crystal  space group  case  expt.  theory  remark  result
SrFe2Se6 (strontium iron selenide)  P-31m  -  -  r2SCAN  -  density of states within about 0.2 eV of the Fermi level 0.375 states/eV per atom; spin polarisation near the Fermi level -38.09 %; largest spin moment on one atom 2.692 μB
FePt3  R-3m  on the lattice of MoPt3  -  PBEsol+DMFT  -  largest lasting moment of a d shell in the paramagnet 2.846 μB; largest instantaneous moment of a d shell 3.005 μB
MgLa2TiO6 (magnesium lanthanum titanium oxide)  R-3  -  MgLa2TiO6 (P21/c): volume = 12.10 Å³/atom (diffraction)  PBEsol  -  volume 12 Å³/atom
intermetallic Mn3Ni5  Cmmm  -1% uniaxial deformation along [010]  -  MEAM (force field)  doubtful: it relaxed to a cell whose proportions differ from the given one's by over 8%  volume 11 Å³/atom
intermetallic Be2Hf  P6/mmm  +2.25% uniaxial deformation along [11-20]  -  MS0  -  computed band gap 0.0 eV
ordered GeS0.25Se0.25Te0.5  I-42m  -  -  vdW-DF-C09  -  formation energy 0.1 eV/atom
V2Se3 (vanadium selenide)  R-3  -  -  PBEsol+DMFT  -  computed band gap 0.0 eV
TiSb3P  Pm  +1% uniaxial deformation along [010]  -  HSE06  -  computed band gap 0.0 eV
Sr3Ga3Ge2TaO14  P321  -  -  PBEsol  -  bulk modulus 98 GPa
Hf2S  P63/mmc  -  -  LDA  -  formation energy -1.3 eV/atom
ordered Zr0.875Ti0.125Si  Cm  -  -  PET-OMAD-S (machine-learned potential)  -  formation energy -1.0 eV/atom
intermetallic Ni3In  I4/mmm  -  -  OFR2  -  density of states within about 0.2 eV of the Fermi level 1.409 states/eV per atom; mean Fermi velocity 1.831 10⁵ m/s